Computed values

## beryllium cobalt oxide BeCo2O4 in P63mc
r2SCAN+U+rVV10 results
r2SCAN+U phonon thermal conductivity in the a direction at 300 K from Boltzmann transport theory: 66.19 W/(m K)
r2SCAN+U phonon thermal conductivity in the b direction at 300 K from the Boltzmann transport equation: 66.19 W/(m K)
c-axis lattice thermal conductivity at 300 K from the Boltzmann transport equation with r2SCAN+U: 65.05 W/(m K)
four-phonon contribution to the total scattering rate of heat-carrying phonons at 300 K (BTE, r2SCAN+U): 1.0 %
thermal-conductivity-weighted median phonon mean free path Λ50 at 300 K (Boltzmann transport, r2SCAN with Hubbard U): 147.0 nm
average lattice thermal conductivity of the isotopically pure crystal at 300 K (BTE, r2SCAN+U): 66.04 W/(m K)

## thallium samarium chloride Tl2SmCl5 in Pnma, (101) facet
r2SCAN+rVV10 results
remark: 4f levels left out
E_vac − E_VBM: 6.48 eV

## Si13As9 in C2/m
r2SCAN meta-GGA results
net magnetic moment μ: 0.00 μB per atom

## Mn3Fe2Ge3 in P63/mcm, double counting: fixed, kelvin: 600, wavelength: 532
r2SCAN+DMFT at 600 K with a fixed double counting results
calculated paramagnetic-state gap in the dynamical mean-field theory calculation of optical properties: 0.0 eV
532 nm optical reflectivity within DMFT: 45 %
α(532 nm) from DMFT: 57.2 per μm
ratio of DMFT to DFT optical spectral weight up to 0.5 eV: 95 %
DMFT-calculated solar-weighted absorptance of the optically smooth metal: 48 %
visible light transmittance of a 10 nm metal film (DMFT): 28 %

## tungsten sulfoselenide in P-6m2
HSE06+D3 results
calculated min. direct gap: 1.50 eV
calculated band gap with SOC: 1.14 eV
ρ: 9.17 g/cc
E_compound − E_competing phases: 12 meV per atom
expt.: WSeS (P3m1): optical gap 1.9 eV (film, 1 layer, 0 K, photoluminescence); WSeS (alloy, P63/mmc): optical gap 1.77 eV (1 layer, micro-photoluminescence peak)

## LaSmTa2O8 in C2
r2SCAN meta-GGA results
elastic shear modulus: 66 GPa
elastic modulus (E): 171 GPa

## gallium tin antimonide Ga4SnSb3 in I-42m, (101) facet
r2SCAN meta-GGA results
surface energy: 0.66 J/m2

## Cs-Cd-Tl-Pb compound Cs6CdTl6Pb6 in R-3
r2SCAN meta-GGA results
V/N: 42.7 Å3/atom

## magnesium orthogermanate in Imma
r2SCAN meta-GGA results
ρ: 4.26 g/cc
E_compound − E_competing phases: 52 meV per atom
energy of cohesion: 5.18 eV per atom
expt.: Mg2GeO4 (olivine, Pnma): density 4.029 g/cm³ (single crystal, 298 K)

## Ba4As2Se in I-42d
r2SCAN+rVV10 results
V/N: 34.7 Å3/atom

## LaAlS3 in Pnma
r2SCAN meta-GGA results
V/N: 20.1 Å3/atom

## MAX-phase Hf2AlC
r2SCAN meta-GGA results
V/N: 16.5 Å3/atom

## bismuth pyrotitanate in Cc
r2SCANh results
V/N: 12.9 Å3/atom

## barium zirconium tungsten oxide Ba2ZrWO6 in Fm-3m
r2SCAN, from the optical spectrum results
conduction-electron plasma energy: 2.43 eV

## vanadium tungsten iron boride V2W2FeB4 in C2/m
r2SCAN meta-GGA results
elastic shear modulus: 213 GPa
elastic modulus (E): 517 GPa

## BaGaO3 in P63/mmc, no spin
r2SCAN meta-GGA results
V/N: 13.4 Å3/atom